First-principles data

r2SCAN run on ferroelectric NaNO2, neutral nitrogen vacancy, 32-atom simulation cell finished: total spin moment per cell = 1 μB, largest on-site spin moment = 0.439 μB
revPBE+D3(BJ) run on ordered SnS1.5Se0.5 (Pmc2_1, no. 26), 2D form, N = 2 layers (remark: doubtful) finished: EA = 5.62 eV
LDA run on Hf8C5 (R-3m, no. 166) finished: electronic density of states near the Fermi level (within about 0.4 eV) = 0.408 states/eV per atom
PBE run on Nb3CN2 (P-6m2) finished: electronic density of states near the Fermi level (within about 0.4 eV) = 0.398 states/eV per atom
PBEsol run on wurtzite CdS (P63mc), (11-20) surface, 6.2 Å film finished: EA = 4.05 eV; vs measured: CdS (P63mc): electron affinity = 4.5 eV (approximate value)
PET-OMat-S (machine-learned potential) run on CoCu (R-3m, no. 166) finished: min. optical phonon freq. at Γ (imag. as negative) = 126.6 cm-1
LDA run on ordered Sn0.1Ge0.7Si0.2 (R3m, no. 160), gallium substituting for silicon (next to 4 Ge), 25% Ga substitution finished: electronic density of states near the Fermi level (within about 0.4 eV) = 0.123 states/eV per atom
rev-vdW-DF2 run on PbCdSeTe (R3m, no. 160), (11-20) surface plane, t_film = 8.5 Å finished: EA = 4.01 eV
MACE-MPA-0 (machine-learned potential) run on YAuSn (P63mc), neutral Sn vacancy, 36-atom cell, from the pure elements finished: ΔE_f = 2.20 eV
PBEsol run on BPC2 (P222_1, no. 17) finished: harmonic mean of the directional hole effective masses = 0.286 m₀, polycrystalline shear modulus in the Voigt-Reuss-Hill approximation = 264.6 GPa, Hill-averaged Young's modulus = 594.5 GPa
PBEsol run on theta-TaN, oxygen substituting for nitrogen, substitution level 1/18 finished: electronic density of states near the Fermi level (within about 0.4 eV) = 0.076 states/eV per atom
PBE run on vacancy-ordered double perovskite Cs2PtBr6, (110) surface plane, t_film = 3.9 Å finished: IP = 6.19 eV
PBE run on Mn2AlSb (P2_1, no. 4), (100) surface plane, t_film = 9.9 Å finished: net magnetic moment μ = 1.30 μB/atom
PBE run on double perovskite Cs2NaYF6 finished: unit-cell parameter a = 9.190 Å; vs measured: a = 9.057 Å (powder X-ray diffraction)
revTPSS run on MnB2 (P6/mmm), neutral Mn vacancy, 24-atom cell, B-rich (remark: doubtful: it includes the strain energy of another functional's geometry) finished: ΔE_f = 0.67 eV
PBEsol run on FeCu4Al5 (C2/m, no. 12), (010) surface plane, t_film = 4.0 Å finished: electronic density of states near the Fermi level (within about 0.2 eV) = 0.574 states/eV per atom, spin polarisation near the Fermi level = -14.46 %, largest on-site spin moment = 1.757 μB
r2SCAN+SOC run on AgCuIn4 (Cmme, no. 67), (110) surface plane, t_film = 9.4 Å (remark: doubtful: it includes the strain energy of another functional's geometry) finished: γ_surf = 0.55 J/m²
PBE+D3(BJ) run on ZrSe2 (P63/mmc), sheet, 1 layer finished: IP = 6.30 eV; vs measured: ZrSe2 (P-3m1): ionisation energy = 6.12 eV (single crystal, (001) face, photoemission)
r2SCAN+D3(BJ) run on WMo3S5Se3 (Pm, no. 6), arsenic substituting for sulfur (site 3 of 5), substitution level 1/10 finished: unit-cell parameter a = 5.603 Å, unit cell dimension b = 3.239 Å, unit cell dimension c = 12.49 Å, avg. dopant–NN distance (3 neighbors) = 2.530 Å, per-atom volume change ΔV/V_0 = -0.189 %
optB88-vdW run on Sr2CuO2Br2 (I4/mmm, no. 139), sulfur substituting for bromine, substitution level 1/10 finished: electronic density of states near the Fermi level (within about 0.4 eV) = 0.192 states/eV per atom
HSE06 run on PtSe (P4_2/m, no. 84) finished: computed E_g = 0.96 eV
HSE06 run on HfZrTi6O16 (P1) (remark: doubtful: it includes the strain energy of another functional's geometry) finished: mixing energy relative to HfTi3O8 and ZrTi3O8 in the Cm structure = 0.134 meV per atom
PBEsol run on Sc3AlInN5 (Imm2, no. 44) finished: heat of formation = -1.41 eV per atom
PBE+D3(BJ) run on Cd2AsI (P3m1), sheet, 1 layer finished: IP = 4.21 eV
PBE run on HfZrCN (R3m, no. 160), (11-20) surface plane, t_film = 4.9 Å finished: electronic density of states near the Fermi level (within about 0.2 eV) = 0.417 states/eV per atom
PBE run on HfTi3N4 (C2/m), (010) surface, 4.6 Å film finished: γ_surf = 2.80 J/m²
PBE run on Li4NI (R-3m, no. 166), neutral hydrogen interstitial, 24-atom simulation cell finished: largest displacement magnitude among host-lattice atoms = 0.892 Å
PBEsol run on HfZr3Ni7Ge6 (R-3m) (remark: doubtful: it includes the strain energy of another functional's geometry) finished: heat of formation = -0.68 eV per atom
PBEsol run on ordered Mg0.5Cd0.5Ag (Fm-3m, no. 225), neutral silver vacancy, 32-atom simulation cell finished: electronic density of states near the Fermi level (within about 0.4 eV) = 0.294 states/eV per atom
PBEsol run on TiAl (P-6m2), (11-20) surface, 8.5 Å film finished: γ_surf = 1.68 J/m²
MACE-MPA-0 (machine-learned potential) run on Zn2SO (P4/mmm, no. 123) (remark: without LO-TO splitting) finished: ω_max(Γ) = 341 cm-1
r2SCAN run on Al3In2GaN6 (P1, no. 1) (remark: doubtful: it includes the strain energy of another functional's geometry) finished: heat of formation = -0.94 eV per atom